1. HfTaSe₄, Cl-on-Se substitution (Cl(Se)) (next to 1 Hf and 2 Ta) in a sheet, -3% in-plane biaxial strain, 4.17% Cl doping: RPBE work function 4.9 eV
2. c-boron arsenide (110) surface, d_slab = 11.8 Å: PBEsol electron affinity 5.1 eV
3. NiAs-type AuSn (101̄0) surface, d_slab = 15.3 Å: PBE surface energy 0.5 J/m²
4. hcp yttrium: PBEsol density of states within about 0.4 eV of the Fermi level 1.651 states/eV per atom, Drude plasma energy (mean over directions) 4.186 eV, Drude plasma energy (in the basal plane) 3.525 eV, Drude plasma energy (along c) 5.263 eV, resistivity times mean free path, ρλ (mean over directions) 9.774 10⁻¹⁶ Ω m², resistivity times mean free path, ρλ (in the basal plane) 13.86 10⁻¹⁶ Ω m²
5. ordered Sn₀.₅Ge₀.₅Se [No. 31], Te-on-Se substitution (Te(Se)) (next to 3 Sn), 1-in-16 replacement: r²SCAN (remark: doubtful: it includes the strain energy of another functional's geometry) substitution energy 0.6 eV
6. MgZnO2 [P3m1], Mn substituting for Zn (site 3 of 3), 16.7% Mn: HSE06 (remark: doubtful: the step to a band edge, which was taken from another method's bands, may not hold here) calculated widest gap near the Fermi level 0.302 eV, calculated gap between filled and empty levels 0.302 eV [experimental value: MgZnO2 (alloy, P63mc): band gap = 4.5 eV (film)]
7. ordered Cd₀.₂₅Mg₀.₇₅O [No. 115], Al-on-Mg substitution (Al(Mg)) (site 2 of 2), 1-in-12 replacement: r²SCAN lattice constant a 3.309 Å, lattice constant c 9.358 Å, mean distance from the doped site to its 4 nearest neighbours 1.799 Å, change in volume per atom -0.423 %
8. CaN2 [I4/mmm], (100) surface, 10.6 Å film: MACE-MPA-0 (machine-learned potential) surface energy 0.4 J/m²
9. TaNb5O15 [P1]: HSE06@PBE calculated band gap 4.6 eV
10. NaCuO₂ (sodium cuprate(III)) [No. 12], Li-on-Na substitution (Li(Na)), 1-in-12 replacement: HSEsol calculated widest gap near the Fermi level 2.380 eV, calculated gap between filled and empty levels 2.380 eV
11. Ti₄CdAlC₂ [No. 187], Fe-on-Al substitution (Fe(Al)), 1-in-4 replacement: PBE substitution energy 1.9 eV
12. Na₂TeO₃ (disodium tellurite) [No. 28], (100) face, d_slab = 5.3 Å: r²SCAN ionization potential 4.1 eV
13. Mn (manganese metal) [No. 213], (001) face, d_slab = 4.4 Å: PBE (remark: doubtful) work function 4.5 eV [experimental value: Mn (I-43m): work function = 3.95 eV (mean of literature values)]
14. ordered Sn₀.₂₅Ge₀.₆₂₅Si₀.₁₂₅ [No. 156], P-on-Sn substitution (P(Sn)) (next to 1 Ge and 3 Si), 1-in-8 replacement: PET-OMat-S (machine-learned potential) substitution energy 0.2 eV
15. Ti2AuCu [P4mm], (110) surface, 9.0 Å film: PBEsol surface energy 1.9 J/m²
16. B27 titanium monosilicide (100) surface, d_slab = 6.5 Å: PBEsol work function 3.0 eV
17. ordered Cd₀.₂Zn₀.₈Se (100) surface [No. 119], d_slab = 8.2 Å: PBE mean distance to the nearest neighbour 2.457 Å, distance between the film's outermost nuclei 6.737 Å, shortest distance between two atoms 2.427 Å
18. ZrWN₂O₂ (010) surface [No. 7], d_slab = 15.3 Å: PBE electron affinity 4.9 eV
19. ordered AlP₀.₅Sb₀.₅ (112̄0) surface [No. 160], d_slab = 8.2 Å: PBE ionization potential 5.0 eV
20. rhombohedral germanium monotelluride (112̄0) surface, d_slab = 8.4 Å: LDA calculated smallest direct gap 0.791 eV
21. Sn3S2Se4 [Cm], sheet, 1 layer: r²SCAN calculated band gap 1.1 eV
22. Y₃Al₂InN₆ [No. 157], neutral Al vacancy (V(Al)), 36-atom supercell: PBEsol calculated widest gap near the Fermi level 0.767 eV, calculated gap between filled and empty levels 0.213 eV
23. ferroelectric orthorhombic hafnia, neutral O vacancy (V(O)) (3-fold site), 24-site supercell, μ_O at the O-rich limit: WC (remark: doubtful: it includes the strain energy of another functional's geometry) defect formation energy 6.7 eV
24. ordered MoS₀.₅Te₁.₅ [No. 156]: rVV10 lattice constant a 3.498 Å, lattice constant c 13.76 Å